PBEsol run on alpha-quartz SiO2 (P3_121) finished: mean atomic volume = 13 Å3/atom; vs lab value: volume 12.55 Å³/atom (diffraction)
RPBE run on AlNbTiC (P-3m1), biaxial ε_∥ = -0.75%, (0001) plane finished: electronic density of states near the Fermi level (within about 0.2 eV) = 0.298 states/eV per atom
PBE run on GeSi3 (P3m1), +2% biaxial strain in the (10-10) plane, other dimensions held finished: energy relative to the unstrained structure = 10.60 meV atom⁻¹, average in-plane stress (tensile positive) = 3.821 GPa
PBEsol run on SnMgGe2N4 (Cm), at a pressure of 5 GPa finished: electron band mass = 0.56 m_0
PBEsol run on SnCs2GeCl6 (P4/m) finished: mass density = 3.591 g/cc, mean distance to the closest neighbouring atom = 2.851 Å, cell length a = 7.570 Å, c = 5.405 Å, average Cl-site bond length (2 nearest neighbors) = 2.688 Å
PET-OMAD-S (machine-learned potential) run on Ta3Ge2Si (P-3m1) finished: G_VRH = 47.84 GPa, E_VRH = 130.2 GPa, elastic constant C11 = 227.4 GPa, elastic constant C12 = 99.04 GPa, elastic constant C13 = 143.1 GPa, elastic constant C33 = 181.8 GPa
r²SCAN run on AuIn2Sb3 (P-3m1) finished: electronic density of states near the Fermi level (within about 0.2 eV) = 0.520 states/eV per atom
PBEsol+D3(BJ) run on Ga4P2AsSb (Amm2) (remark: doubtful: the gap is so narrow that the bands may be crossed or inverted) finished: computed E_g = 0.0 eV
PBE run on NaH (Fm-3m) finished: cell length a = 4.838 Å, mass density = 1.408 g/cc, mean distance to the closest neighbouring atom = 2.419 Å, shortest Na nearest-neighbour distance = 2.419 Å, maximum distance from Na to its first-shell neighbors = 2.419 Å; vs lab value: a = 4.89 Å (rock salt), density 1.4 g/cm³ (rock-salt)
PBEsol run on ordered Cd0.5Hg0.5Te (P-4m2), at a pressure of 3 GPa (remark: doubtful: the gap is so narrow that the bands may be crossed or inverted) finished: computed smallest valence-to-conduction band gap at the same k-point = 0.035 eV
PET-OMat-S (machine-learned potential) run on ordered Al0.75In0.25N (Pm-3m), uniaxial [110] strain of -2% finished: energy relative to the unstrained structure = 5.124 meV atom⁻¹, uniaxial stress (tension positive) = -8.595 GPa
r²SCAN run on Ta2LuYO8 (C2) (remark: doubtful) finished: electron band mass = 1.42 m_0
r²SCAN run on MoSe2, sheet, +2% biaxial strain in its plane finished: mean distance to the closest neighbouring atom = 2.548 Å, vertical distance between the top and bottom atoms = 3.267 Å, shortest Se nearest-neighbour distance = 2.548 Å, maximum distance from Se to its first-shell neighbors = 2.548 Å
HSE06 run on tetragonal TiPbO3 (P4mm) finished: computed smallest valence-to-conduction band gap at the same k-point = 3.957 eV
PBEsol run on Rb2TlBiCl6 (Fm-3m), on the lattice of Cs2TlBiCl6 finished: computed smallest valence-to-conduction band gap at the same k-point = 1.782 eV
PET-MAD-S 1.6 (machine-learned potential) run on CsTlFBr (P4mm) finished: enthalpy of formation = -1.9 eV atom⁻¹
rev-vdW-DF2 run on Sn2MoS2Se4 (P-3m1), at a pressure of 4.5 GPa finished: cell length a = 3.591 Å, c = 16.92 Å, mass density = 6.270 g/cc, mean distance to the closest neighbouring atom = 2.592 Å, shortest Sn nearest-neighbour distance = 2.565 Å, maximum distance from Sn to its first-shell neighbors = 2.660 Å
r2SCAN+D4 run on LiRbClBr (R3m) finished: electron band mass = 0.43 m_0
PBE run on Mn2Sc2N3Cl3 (P-6m2) finished: net magnetization = 0.7 μB/atom
PBE run on In4P3As (R-3m), -1.6% biaxial strain in the (10-10) plane finished: mean atomic volume = 22 Å3/atom
PBE run on In2GeSiO7 (Cm), +1.2% biaxial strain in the (010) plane finished: computed smallest valence-to-conduction band gap at the same k-point = 2.165 eV
PBEsol run on NbP (Fm-3m) finished: electronic density of states near the Fermi level (within about 0.2 eV) = 0.729 states/eV per atom, average v_F = 6.768 10⁵ m/s, G_VRH = 90.49 GPa, E_VRH = 233.5 GPa, relative total energy (I41md phase taken as zero) = 413.4 meV atom⁻¹, isotropic Poisson ratio (VRH) = 0.290
PBEsol run on RuCa2O4 (Cmce) finished: net magnetization = 0.2 μB/atom
GFN1-xTB (tight binding) run on Ni3CoGeSi3 (Pm) (remark: doubtful: it relaxed to a cell whose proportions differ from the given one's by over 8%) finished: G_VRH = 42.73 GPa, E_VRH = 113.1 GPa